formula  symmetry  system  functional  remark  result  experiment
Hf2SnSiO8  P-1  +1% (010) biaxial strain, out-of-plane dimension fixed  GGA-PBEsol  -  mean nearest-neighbor separation 1.920 Å; distance from oxygen to the closest atom in its first coordination shell 1.820 Å; distance from oxygen to the furthest atom in its first coordination sphere 2.125 Å  -
LaBi2TiO6  P3m1  -  GGA-PBE  -  volume per atom 14.8 Å³ per atom  -
TaNbMo2Se8  -  nanosheet, uniaxial strain εyy = +0.75%, y in-plane and ⊥ shortest lattice vector  LDA  -  electronic DOS in a window of about ±0.2 eV centered on the Fermi energy 0.616 states/eV per atom  -
Zn3InAlO6  R3m  -3.6% uniaxial strain along [1-100]  PET-OMat-S (machine-learned potential)  -  strain energy Es 7.000 meV per atom; axial stress under uniaxial loading (tensile positive) -5.077 GPa  -
chalcopyrite ZnSiAs2  -  -  PET-OMat-S (machine-learned potential)  without LO-TO splitting  highest-frequency Γ mode without LO–TO splitting 382 cm-1  -
MnZn  Pm-3m  +2% biaxial strain in the (110) plane, other dimensions held  PET-OMat-S (machine-learned potential)  -  strain energy Es 6.724 meV per atom; average in-plane stress (tensile positive) 3.692 GPa  -
Zr10Al3As3  P-62m  -  SevenNet-0 (machine-learned potential)  -  volume per atom 20.5 Å³ per atom  -
Ti4TaCN4  Imm2  -  SevenNet-0 (machine-learned potential)  -  lowest ω_opt(Γ) (< 0 if imaginary) 99.19 cm-1  -
Mg2CdAsP  Pmm2  under uniaxial strain of -1.2% in the [010] direction  GGA-PBEsol  -  volume per atom 20.2 Å³ per atom  -
GeSi8C3  Cm  under uniaxial strain of +1% in the [001] direction  GGA-PBE  -  electronic DOS in a window of about ±0.4 eV centered on the Fermi energy 0.130 states/eV per atom  -
Hg2CrO4  I4/mmm  -  WC  -  total magnetic moment per atom 0.14 Bohr magnetons per atom  -
RuIr2NbO8  Cmm2  -1% biaxial strain in the (001) plane  GGA-PBEsol  -  distance from iridium to the furthest atom in its first coordination sphere 2.062 Å; out-of-plane strain normal to (001) 1.016 %  -
KLaHfRuO6  F-43m  -  r²SCAN  doubtful: it includes the strain energy of another functional's geometry  E_f -2.76 eV per atom  -
CoNi3Si8  C2/m  under uniaxial strain of -0.5% in the [010] direction  GGA-PBEsol  -  distance from nickel to the furthest atom in its first coordination sphere 2.343 Å; average transverse strain 0.146 %  -
Sr2In2AlPb  P3m1  ε = +3.6% along [1-100], all other strain components zero  GGA-PBE  -  electronic DOS in a window of about ±0.2 eV centered on the Fermi energy 0.571 states/eV per atom; strain energy Es 5.844 meV per atom; axial stress under uniaxial loading (tensile positive) 1.827 GPa  -
TaMo  Pm-3m  shear strain of +5.4% between the [001] and [110] directions  PET-OMat-S (machine-learned potential)  -  strain energy Es 6.914 meV per atom; shearing stress (τ) 2.615 GPa  -
NbMo3S7Se  Pm  -  r2SCAN+D3(BJ)  -  E_f -1.07 eV per atom  -
fluorite-type BaCl2  -  under uniaxial strain of +1% in the [001] direction  GGA-PBEsol  without LO-TO splitting  highest-frequency Γ mode without LO–TO splitting 164 cm-1  -
LaScAl2O6  Imm2  +4.5% biaxial strain parallel to (010)  GGA-PBEsol  -  strain energy Es 43.97 meV per atom; average in-plane stress (tensile positive) 14.53 GPa  -
Mg2Zn3O5  R3m  under uniaxial strain of -1% in the [0001] direction  rigid-ion Morse (force field)  -  strain energy Es 0.607 meV per atom; axial stress under uniaxial loading (tensile positive) -1.605 GPa  -
ZrVN2  R-3m  -  PET-OMat-S (machine-learned potential)  -  E_f -1.35 eV per atom  -
RuPd2Ni3Si3  Amm2  -1.5% biaxial strain in the (001) plane  SevenNet-l3i5 (machine-learned potential)  -  strain energy Es 3.795 meV per atom; average in-plane stress (tensile positive) -3.249 GPa  -
GaAl2N3  Cm  Cm atomic arrangement with 39% mixed pairs  PBE+D3  -  computed Eg (direct) 3.352 eV  GaAl2N3 (alloy, P63mc): band gap = 4.87 eV (film, optical transmittance and reflectance)
Zr3Si5C8  P3m1  under uniaxial strain of +2% in the [0001] direction  GGA-PBE  -  harmonic mean of the directional hole effective masses 0.370 m0; strain energy Es 5.161 meV per atom; axial stress under uniaxial loading (tensile positive) 6.585 GPa  -